Calculated properties

AgAl5 (Pmmm); PBEsol; volume: 16.3 Å³/atom
GaAlB2N4 (Amm2, #38), under biaxial strain of -0.8% in the (001) plane; PBEsol; volume: 8.1 Å³/atom
Pt3IrSi2 (Cm); vdW-DF-cx; volume: 15.3 Å³/atom
LiLuRuH6 (F-43m, #216); vdW-DF2; volume: 9.1 Å³/atom
B2Al2NP3 (C2, #5); HSE06; volume: 13.2 Å³/atom
TaNbSi3C5 (P3m1, #156), P = 1.5 GPa; HSE06; volume: 11.8 Å³/atom
Co3Si (P63/mmc); PBEsol; volume: 10.1 Å³/atom
Zn2SiO4 (I-42d, #122), P = 3 GPa; PBEsol; volume: 11.1 Å³/atom; vs experiment: Zn2SiO4 (R-3) at ambient pressure: volume = 12.46 Å³/atom (diffraction)
KTlSn2Br6 (R3, #146); r2SCAN; volume: 38.5 Å³/atom
BaAgGa3 (I4mm, #107), under biaxial strain of +1.6% in the (001) plane; OFR2; volume: 22.7 Å³/atom
Ta2V3C2N3 (P3m1, #156); PBEsol; volume: 9.6 Å³/atom
Ir2Al2Ge (P-3m1, #164); MACE-MPA-0 (machine-learned potential); volume: 15.9 Å³/atom
zircon-type ScVO4 (I41/amd, #141), P = 8 GPa; optB88-vdW; volume: 11.4 Å³/atom; vs experiment: ScVO4 (I41/amd) at ambient pressure: volume = 11.72 Å³/atom (diffraction)
NbLiCu4 (F-43m, #216); HSE06; volume: 13.4 Å³/atom
InSb3SeTe5 (Pm, #6); LDA; volume: 30.0 Å³/atom
rhombohedral Bi2Te3; GFN1-xTB (tight binding); volume: 30.2 Å³/atom; vs experiment: volume = 33.87 Å³/atom (diffraction)
YInO3 (Pnma), +0.8% biaxial strain in the (010) plane; PBEsol; volume: 12.9 Å³/atom; vs experiment: unstrained YInO3 (P63cm): volume = 13.86 Å³/atom (diffraction)
GaSbO4 (F-43m); r2SCAN; volume: 24.8 Å³/atom
Cs3RbN6Br2 (P4, #75); PBEsol; volume: 25.9 Å³/atom
SnGe4Se4Te (R3m), +1.5% biaxial strain in the (0001) plane; SevenNet-l3i5 (machine-learned potential); volume: 25.9 Å³/atom
Zr2S (P-3m1); r²SCAN+SOC; volume: 20.3 Å³/atom
LiYTe2 (R-3m, #166); r²SCAN-L; volume: 28.6 Å³/atom
Ir4Ga3Zn (P4/mmm, #123); LDA; volume: 13.4 Å³/atom
BaCuAuF6 (C2, #5); PBEsol; volume: 15.7 Å³/atom
CaLaCu (Cmcm, #63); BEEF-vdW; volume: 31.3 Å³/atom
Ag2LaSi2 (P4/mmm, #123); SCAN+rVV10; volume: 19.4 Å³/atom; vs experiment: Ag2LaSi2 (I4/mmm): volume = 19.63 Å³/atom (diffraction)
AlBiSe (P21/m, #11); r²SCAN+D3(BJ); volume: 29.9 Å³/atom
KLiWO4 (I-4, #82); HSE06; volume: 17.8 Å³/atom
cubic diamond (C); PBEsol; volume: 5.6 Å³/atom; vs experiment: volume = 5.67 Å³/atom (303 K, diffraction)
ordered MgS0.5Se0.5 (R-3m, #166), under biaxial strain of -1% in the (0001) plane; optB88-vdW; volume: 19.3 Å³/atom
NaIBr6 (R-3); r2SCAN; volume: 33.3 Å³/atom
Hf2NbVN2 (Pm, #6); PBEsol; volume: 13.3 Å³/atom